Calculated properties

With PBE+SOC, we obtain for the (111) surface of Au in Fm-3m (11.8 Å film) a calculated bandgap of 0.00 eV. When bulk Au (Fm-3m) is measured, the band gap is 0 eV (a metal, no gap).
With DFT-LDA, we obtain for a (010)-oriented surface of Cd3SeTe2 in Imm2, #44 (6.7 Å slab) a calculated bandgap of 1.46 eV.
Calculations on PbSnSi4C3Ge3 in Cm, #8 with r2SCAN meta-GGA yield a calculated bandgap of 0.00 eV.
With r²SCAN+D3(BJ), we obtain for a (100)-oriented surface of BiSrO2I in Cmcm, #63 (11.7 Å slab) a calculated bandgap of 2.04 eV.
With HSEsol, we obtain for FeTeSe in Pmn21 a calculated bandgap of 1.26 eV.
Calculations on a (11-20)-oriented surface of SnBeAs2 in R3m, #160 (8.0 Å slab) with DFT (PBE) yield a calculated bandgap of 0.39 eV.
With HSE06 hybrid DFT, we obtain for a (001)-oriented surface of caesium triiodide in Pnma, #62 (15.7 Å slab) a calculated bandgap of 2.81 eV. In experiments on bulk CsI3 (Pnma), the band gap is 1.79 eV (single crystal).
With r²SCAN+D3(BJ), we obtain for a 2D sheet of PtSn2ZrSe8 in P2/m, #10 (2 monolayers) a calculated bandgap of 0.66 eV.
With HSE06 hybrid DFT, we obtain for CdMgZn2Te4 in Pm a calculated bandgap of 1.99 eV.
Calculations on a (100)-oriented surface of hafnium(IV) oxide in P4_2/nmc, #137 (8.9 Å slab) with r2SCAN meta-GGA yield a calculated bandgap of 3.72 eV. Experiment gives bulk HfO2 (phase not stated) a band gap of 5.8 eV.
Calculations on silicon(IV) oxide in Cc, #9 with HSE06@PBE yield a calculated bandgap of 7.56 eV. As measured, SiO2 (phase not stated) has a band gap of 9.0 eV (indirect).
Calculations on the (101) surface of ZrO2 in P42/nmc (5.9 Å film) with DFT (PBE) yield a calculated bandgap of 3.66 eV. In the lab, bulk ZrO2 (tetragonal, P42/nmc) shows a band gap of 5.8 eV.
Calculations on CaHfO2Te in I4mm with HSEsol yield a calculated bandgap of 0.58 eV.
With HSE06 hybrid DFT, we obtain for Al2SbP in P-4m2, #115 a calculated bandgap of 1.28 eV.
Calculations on the (100) surface of TiO2(B) in C2/m (11.5 Å film) with HSE06 hybrid DFT yield a calculated bandgap of 4.50 eV. In experiments on TiO2 (TiO2 (B), C2/m), the band gap is 3.0 eV (n-type).
With PBE+D3(BJ), we obtain for the (110) surface of H4NBr in P-43m (8.4 Å film) a calculated bandgap of 3.67 eV.
With DFT-LDA, we obtain for MoAlB MAB phase in Cmcm a calculated bandgap of 0.00 eV. In the lab, it shows a band gap of 0 eV (metallic, no gap).
Calculations on Cd2Zn2S2SeTe in Pm, #6 with r2SCAN meta-GGA yield a calculated bandgap of 0.64 eV.
Calculations on Hg2TeSe in P-4m2, #115 with PBE0 yield a calculated bandgap of 0.00 eV.
With DFT (PBEsol), we obtain for a (010)-oriented surface of ditantalum pentoxide in Cmmm, #65 (19.7 Å slab) a calculated bandgap of 0.87 eV. In the lab, bulk Ta2O5 (Amm2) shows a band gap of 4.0 eV (powder, diffuse reflectance).
With rev-vdW-DF2, we obtain for a sheet of PbBr2 in R-3m (1 layer) a calculated bandgap of 2.78 eV. In the lab, bulk PbBr2 (Pnma) shows an optical gap of 3.97 eV (8 K, polarized reflectance).
Calculations on hafnium titanate in I4_1md, #109 with HSE06 hybrid DFT yield a calculated bandgap of 3.96 eV. Experimentally, HfTiO4 (orthorhombic, Pbcn) has an optical gap of 3.42 eV (film, as deposited, indirect allowed transition, XPS Hf:Ti 0.48:0.52, optical absorption).
Calculations on a 2D sheet of alpha-tin(II) oxide in P4/nmm, #129 (thickness 1 layer) with PBE+D3 yield a calculated bandgap of 3.06 eV. As measured, SnO (P4/nmm) has an optical gap of 4.2 eV (nanostructure, 1 layer, electron energy-loss onset).
With HSE03, we obtain for AlIn2AsSb2 in P3m1, #156 a calculated bandgap of 0.00 eV.
With rVV10, we obtain for a 2D sheet of Sn2Pb2S3Se3 in C2/m, #12 (2 monolayers) a calculated bandgap of 0.00 eV.
Calculations on In2BrI in Amm2, #38 with HSE06@PBE yield a calculated bandgap of 1.51 eV.
Calculations on a (010)-oriented surface of PtIrGe2 in Pmc2_1, #26 (6.3 Å slab) with DFT (PBEsol) yield a calculated bandgap of 0.00 eV.
With HSE06@PBE, we obtain for MoZrTeO8 in P3m1, #156 a calculated bandgap of 5.09 eV.
With r2SCAN meta-GGA, we obtain for a 2D sheet of MoSeTe in R3m, #160 (2 monolayers) a calculated bandgap of 0.83 eV.
With DFT (PBEsol), we obtain for NaCu4SO3 in P3m1 a calculated bandgap of 0.00 eV.
With DFT (PBEsol), we obtain for a (010)-oriented surface of Ni4GeSi in Pmn2_1, #31 (15.0 Å slab) a calculated bandgap of 0.00 eV.
With DFT (PBEsol), we obtain for PbCdSTe in R3m, #160 a calculated bandgap of 0.17 eV.